Calculated properties

| Compound | Symmetry | System | Method | Result | expt. |
|---|---|---|---|---|---|
| MgPb3S2SeTe | I4mm | +1.6% uniaxial strain along [110] | HSE | calculated E_gap 1.1 eV | - |
| cubic double perovskite strontium aluminum niobate | - | +3.6% uniaxial strain along [111] | HSE | a 7.827 Å; crystal density 5.425 g/cm³; mean distance to the closest neighbouring atom 2.096 Å; d_min(Sr–first shell) 2.727 Å; maximum distance from Sr to its first-shell neighbors 2.829 Å; average lateral strain -0.738 % | unstrained Sr2AlNbO6 (Fm-3m): a = 7.786 Å (experimental cell edge) |
| TlFeF6 | R-3 | - | GGA-PBEsol | largest local magnetic moment (spin contribution) 4.121 μB | - |
| Mg2Cd3S3Se2 | R3m | - | PET-OMat-S (machine-learned potential) | elastic constant C44 15.31 GPa; Poisson's ratio (Voigt–Reuss–Hill average) 0.343; longitudinal sound velocity vl (polycrystalline) 4.240 km s⁻¹; isotropic aggregate VS 2.071 km s⁻¹; θD^el 232.7 K | - |
| BaYCo2O5 | P4/mmm | spins ferromagnetic | PBEsol+SOC | calculated E_gap 0.0 eV | - |
| B1 barium sulfide | - | +1.6% biaxial strain in the (111) plane | HSE | calculated smallest direct gap 3.276 eV | unstrained BaS (NaCl structure, Fm-3m): smallest direct gap = 3.94 eV (2 K, at X) |
| SrNbB4 | P6/mmm | - | DFT-LDA | V/N 11 Å^3/atom | - |
| BaIn2O4 | P2_1/m | +1.6% biaxial strain in the (100) plane | r²SCAN | maximum distance from In to its first-shell neighbors 2.272 Å; out-of-plane strain normal to (100) -1.042 % | - |
| CsAlTe2 | C2/c | - | HSE | ⟨dNN⟩ (Te site, 2-fold coordination) 2.623 Å | - |
| NiAs-type magnesium telluride | P6_3/mmc | +1.5% biaxial strain in the (0001) plane | TPSS | V/N 27 Å^3/atom | unstrained MgTe (P63mc): volume = 33.00 Å³/atom (diffraction) |
| LaPtAu2 | C2/c | at 3 GPa | SevenNet-0 (machine-learned potential) | V/N 21 Å^3/atom | - |
| MnRuIrGa | R3m | - | SevenNet-l3i5 (machine-learned potential) | B0 240 GPa | - |